Q: What does PET-OMat-S (machine-learned potential) give for wurtzite zinc(II) sulfide in P63mc, No. 186 (+3% (0001) biaxial strain)?
A: The cell volume per atom is 21 Å³/atom.
In the lab, unstrained ZnS (P63mc) shows a volume of 19.81 Å³/atom (diffraction).

Q: What does vdW-DF-cx give for copper gallium disulfide (CuGaS2) in R-3m, No. 166?
A: The harmonic average of the effective mass of holes over crystal directions is 0.618 m_e.
When CuGaS2 (I-42d) is measured, the hole mass is 0.69 m_e (single crystal, Hall-effect analysis).

Q: What does DFT (PBEsol) give for GaAl2PAs2 in P3m1?
A: The cell volume per atom is 22 Å³/atom.

Q: What does DFT (PBEsol) give for InAuPdSn in P3m1?
A: The C13 is 86.30 GPa, the C33 is 178.9 GPa, the C44 is 46.04 GPa, the direction-averaged ωp is 7.155 eV, the free-carrier plasma energy in the ab plane is 7.819 eV and the c-axis unscreened plasma energy is 5.598 eV.